DFT results

| crystal | space group | system | theory | remark | result | experiment |
|---|---|---|---|---|---|---|
| silver gallium oxide AgGaO2 | P3m1, no. 156 | (11-20) face, 4.6 Å film | DFT (PBE) | - | ionisation energy 5.96 eV | - |
| titanium silicide TiSi | Cmmm, no. 65 | - | revPBE | doubtful: it includes the strain energy of another functional's geometry | formation enthalpy -0.50 eV per atom | TiSi (Pnma): formation enthalpy -143 kJ/mol (mass spectrometry) |